First-principles data

Compound & Symmetry & Case & Theory & Remark & Result & expt. \\
\hline
Ge2Mg2Se2STe & Cm & - & r²SCAN & - & reciprocal of the direction-averaged inverse hole effective mass 0.322 mₑ; median optical excitation energy 3.471 eV; mixing energy relative to Ge$_{2}$Mg$_{2}$S$_{3}$Te and Ge$_{2}$Mg$_{2}$Se$_{3}$Te in the Cm structure 8.137 meV/atom & - \\
CuHg$_{2}$GaSe$_{4}$ & I$\bar{4}$2m, tetragonal & sodium dopant on a mercury site, 1-in-8 replacement & r²SCAN & - & cell length a 5.784 Å; unit-cell edge length c 12.18 Å; doped-site bond distance d$_{avg}$, averaged over the 4 nearest neighbours 2.726 Å; change in average atomic volume -0.033 % & - \\
BaSr$_{3}$Ca$_{4}$Sn$_{4}$ & Pm, monoclinic & - & r²SCAN & - & reciprocal of the direction-averaged inverse hole effective mass 0.395 mₑ; mixing energy relative to BaCaSn and SrCaSn in the Pnma structure 2.962 meV/atom & - \\
KRbSn$_{2}$O$_{3}$ & R$\bar{3}$m, rhombohedral & - & SCAN & doubtful: it includes the strain energy of another functional's geometry & heat of formation -1.61 eV per atom & - \\
C54 TiSi2 & Fddd & K substituting for Ti, 12.5% K & v2-sregTM & - & DOS near E$_{F}$ (about ±0.4 eV) 0.421 states/eV per atom & - \\
Ti3Ta2Ge3 & P63/mcm & neutral Ti-on-Ge antisite, 32-atom cell & r²SCAN & - & DOS near E$_{F}$ (about ±0.4 eV) 0.665 states/eV per atom & - \\
CdV$_{2}$O$_{6}$ & Amm2, orthorhombic & - & HSE & - & atomic volume 17.2 Å³/atom & CdV2O6 (C2/m): volume 12.01 Å³/atom (diffraction) \\
In$_{4}$BiSb$_{3}$ & P$\bar{4}$3m, cubic & - & GGA-PBEsol & - & atomic volume 35.5 Å³/atom & - \\
HfSn$_{2}$PtSe$_{8}$ & P3m1, trigonal & gallium dopant on a tin site (site 1 of 2), 1-in-6 replacement & r²SCAN+D3(BJ) & - & cell length a 3.762 Å; unit-cell edge length c 23.62 Å; doped-site bond distance d$_{avg}$, averaged over the 6 nearest neighbours 2.609 Å; change in average atomic volume -2.507 % & - \\
Mo$_{2}$RuNi & - & (100)-cut slab, ~8 Å thick ({110} of the parent tetragonal lattice) & HSE & - & calculated energy band gap 0.00 eV & - \\
Sn$_{3}$Ge$_{2}$ & I$\bar{4}$m2, tetragonal & - & GGA-PBEsol & - & DOS near E$_{F}$ (about ±0.4 eV) 0.098 states/eV per atom & - \\
SrCu$_{3}$Ge$_{2}$ & C2/m, monoclinic & - & r²SCAN & - & atomic volume 17.7 Å³/atom & - \\